Calculated properties

## S2W (space group P6_3/mmc), +3.6% biaxial strain in the (0001) plane, other dimensions held
PBE+D3(BJ) results
hole effective mass (harmonic mean over directions): 0.566 m₀
energy relative to the unstrained structure: 39.56 meV atom⁻¹
average in-plane stress (tensile positive): 9.563 GPa
experiment: S2W (single layer, P63/mmc): hole mass 0.4 m_e (monolayer, film, 110 K, ARPES)

## Na4SSe (space group Amm2)
r²SCAN+D3(BJ) results
theoretical band gap Eg: 2.23 eV

## GaSSeTl, freestanding sheet
HSEsol results
theoretical band gap Eg: 2.20 eV

## VWN2 (space group Amm2), +3% uniaxial strain along [001], other dimensions held
DFT (PBEsol) results
density of electronic states g(E) within roughly 0.2 eV on either side of the Fermi level: 0.513 states/eV per atom
energy relative to the unstrained structure: 16.79 meV atom⁻¹
applied uniaxial stress (σ > 0 for tension): 19.14 GPa

## breithauptite (NiSb), +2% uniaxial strain along [0001], other dimensions held
DFT (r2SCAN) results
density of electronic states g(E) within roughly 0.2 eV on either side of the Fermi level: 0.450 states/eV per atom
average vF: 6.676 10⁵ m/s
energy relative to the unstrained structure: 3.591 meV atom⁻¹
applied uniaxial stress (σ > 0 for tension): 3.599 GPa

## HfN3WZr (space group P3m1)
SevenNet-l3i5 (machine-learned potential) results
softest optical mode frequency at q = 0 (negative if unstable): 82.59 cm-1

## Co2FeMnNi4 (space group Pmm2)
DFT (r2SCAN) results
density of electronic states g(E) within roughly 0.2 eV on either side of the Fermi level: 0.679 states/eV per atom
spin polarization around the Fermi energy: -58.77 %
maximum spin magnetic moment on a single atom: 3.484 μB

## HfTiNi2Si4 (space group Pm), -2% uniaxial strain along [100]
MACE-MPA-0 (machine-learned potential) results
energy relative to the unstrained structure: 2.686 meV atom⁻¹
applied uniaxial stress (σ > 0 for tension): -2.966 GPa

## GaO6Ti3 (space group R3)
SevenNet-l3i5 (machine-learned potential) results
mean atomic volume: 10.6 Å³ per atom

## HfO4Si (space group F-43m)
SevenNet-0 (machine-learned potential) results
GH: 21.78 GPa
polycrystalline Young's modulus (Hill): 61.49 GPa
Poisson's ratio νH in the Hill approximation: 0.412
polycrystalline longitudinal sound velocity: 6.722 km s⁻¹
speed of sound (shear waves, polycrystal): 2.604 km s⁻¹
Debye temperature ΘD from the average sound velocity: 307.7 K
experiment: HfO4Si (I41/amd): Young's modulus 297 GPa (powder, nanoindentation)

## SnGe2Te3 (space group Immm)
GLLB-SC results
theoretical lowest direct bandgap: 0.318 eV

## Ge3Si11 (space group Imm2), +3% uniaxial strain along [100]
GFN1-xTB (tight binding) results
mean atomic volume: 22.8 Å³ per atom

## Al2SSe (space group R3m)
PBE0 results
theoretical band gap Eg: 2.62 eV

## FeCoMn2 (space group F-43m), -1% biaxial strain in the (111) plane
DFT (PBE) results
net magnetization: 1.70 μB per atom

## wurtzite BN, +1% uniaxial strain along [11-20]
DFT (PBEsol) results
remark: without LO-TO splitting
highest Γ-point phonon frequency: 1111 cm-1
experiment: unstrained BN (hexagonal, AA' stacking, P63/mmc): highest zone-centre phonon 1367 cm⁻¹ (infrared spectroscopy)

## GeSnTe2 (space group Pm)
hybrid DFT (HSE06) results
remark: doubtful: the step to a band edge, which was taken from another method's bands, may not hold here
theoretical lowest direct bandgap: 0.529 eV